Within SevenNet-l3i5 (machine-learned potential), Ta2Fe3Ga in P63/mmc, No. 194 is found to have a volume of 13.6 Å³/atom. AgGaSe2 in Pna21 was studied in PBEsol, where its volume equals 24.3 Å³/atom. Measurements on AgGaSe2 (I-42d) find a volume of 24.26 Å³/atom (diffraction). BaAuFeF6 in C2, No. 5 was studied in MACE-MPA-0 (machine-learned potential), where its volume equals 18.9 Å³/atom. Cs4PdPtTe4 in C2/m was studied in PET-OMAD-S (machine-learned potential), where its volume equals 37.0 Å³/atom. La2Ru2Ir2AsP3 in C2, No. 5 was studied in MACE-MPA-0 (machine-learned potential), where its volume equals 18.0 Å³/atom. Hf4CN in I-4m2, No. 119 was studied in r2SCAN, where its volume equals 15.9 Å³/atom. Within PET-MAD-S 1.6 (machine-learned potential), Rb2PdF3Cl in Amm2, No. 38 is found to have a volume of 22.2 Å³/atom. scandium monoselenide in P63/mmc, No. 194 was studied in PBEsol, where its volume equals 19.8 Å³/atom. Experiment gives ScSe (Fm-3m) a volume of 20.09 Å³/atom (diffraction). BaSrCrO4 in P21/m, No. 11 was studied in SevenNet-0 (machine-learned potential), where its volume equals 17.6 Å³/atom. Within MEAM (force field), CrNi5 in Amm2 is found to have a volume of 11.1 Å³/atom. Within r2SCAN+D3(BJ), Lu4Sc2IrO12 in P1, No. 1 is found to have a volume of 12.2 Å³/atom. Within HSE06, V5Mo in Cmmm, No. 65 is found to have a volume of 13.4 Å³/atom. cesium tribromide in R-3m, No. 166 was studied in PBEsol, where its volume equals 36.2 Å³/atom. WPt3 in Pmmn was studied in r2SCAN, where its volume equals 15.2 Å³/atom. Hf3Co2NiSi3 in P3m1 was studied in r2SCAN, where its volume equals 16.1 Å³/atom. Within PBEsol, CaMg3Cu3 in P63/m, No. 176 is found to have a volume of 19.1 Å³/atom.